Simulation summary

| Compound | Space group | Case | Method | Result | measured |
|---|---|---|---|---|---|
| thortveitite-type Y2Si2O7 | - | -0.8% (100) biaxial strain | DFT-PBE | lattice constant a 6.950 Å; lattice parameter b 8.991 Å; c 4.743 Å; density 3.957 g/cm³; average nearest-neighbour interatomic distance 1.752 Å; smallest first-neighbour distance of yttrium 2.251 Å | Y2Si2O7 (C2/m): a = 6.9, b = 8.98, c = 4.72 Å (on the paper's own axes); unstrained Y2Si2O7 (β, C2/m): density = 4.02 g/cm³ (theoretical (X-ray) density) |
| Fe2HfTiO6 | R3 | at 1.5 GPa | DFT (LDA) | lattice constant a 4.822 Å; c 14.07 Å; density 7.631 g/cm³; average nearest-neighbour interatomic distance 1.927 Å; smallest first-neighbour distance of hafnium 2.005 Å; maximum first-shell bond length around hafnium 2.116 Å | - |
| SnPtS4 | P3m1 | - | PBE+D3(BJ) | lattice constant a 3.606 Å; c 21.81 Å; density 5.980 g/cm³; average nearest-neighbour interatomic distance 2.482 Å | - |
| AcN | P63mc | - | DFT (r2SCAN) | lattice constant a 4.287 Å; c 6.272 Å; density 8.019 g/cm³; average nearest-neighbour interatomic distance 2.543 Å; smallest first-neighbour distance of nitrogen 2.543 Å; maximum first-shell bond length around nitrogen 2.551 Å | - |
| ordered Ga0.5Al0.5 | C2/m, No. 12 | +3% (001) biaxial strain | DFT (r2SCAN) | lattice constant a 9.909 Å; lattice parameter b 3.011 Å; c 4.667 Å; density 4.703 g/cm³; average nearest-neighbour interatomic distance 2.767 Å; smallest first-neighbour distance of aluminum 2.767 Å | - |
| AlB2-type YB2 | - | +2% (0001) biaxial strain | DFT-PBE | lattice constant a 3.362 Å; c 3.822 Å; density 4.906 g/cm³; average nearest-neighbour interatomic distance 2.202 Å; smallest first-neighbour distance of boron 1.941 Å; maximum first-shell bond length around boron 1.941 Å | unstrained YB2 (AlB2 type, P6/mmm): a = 3.29, c = 3.835 Å, density = 5.07 g/cm³ (calculated from lattice constants, X-ray density) |
| C40 MoSi2 | - | - | DFT (r2SCAN) | lattice constant a 4.587 Å; c 6.579 Å; density 6.322 g/cm³; average nearest-neighbour interatomic distance 2.556 Å; smallest separation between any molybdenum atom and another atom 2.568 Å | a = 4.613 Å (C40), density = 6.32 g/cm³ (β, CrSi2 type) |
| YbReMnSb2 | P3m1, No. 156 | - | DFT-PBE | lattice constant a 3.974 Å; c 8.436 Å; density 9.468 g/cm³; average nearest-neighbour interatomic distance 2.736 Å; smallest first-neighbour distance of antimony 2.651 Å; maximum first-shell bond length around antimony 2.740 Å | - |
| Sb2Sn2O7 | Fd-3m, No. 227 | - | DFT-PBEsol | lattice constant a 10.52 Å; density 6.774 g/cm³; average nearest-neighbour interatomic distance 2.120 Å | - |
| cubic Ag2O | - | - | DFT-PBEsol | lattice constant a 4.704 Å; density 7.396 g/cm³; average nearest-neighbour interatomic distance 2.037 Å | a = 4.72 Å (cuprite), density = 7.22 g/cm³ (cubic, 298 K) |
| AgTlI2 | I4/mcm | +0.5% biaxial strain in the (001) plane | DFT-PBEsol | lattice constant a 8.247 Å; c 7.539 Å; density 7.333 g/cm³; average nearest-neighbour interatomic distance 3.011 Å; smallest first-neighbour distance of iodine 2.827 Å; maximum first-shell bond length around iodine 2.827 Å | unstrained AgTlI2 (tetragonal, I4/mcm): a = 8.34, c = 7.66 Å (powder) |
| Ba2NbTiO6 | P4/mmm, No. 123 | - | DFT-PBEsol | lattice constant a 4.034 Å; c 8.056 Å; density 6.478 g/cm³; average nearest-neighbour interatomic distance 2.170 Å | - |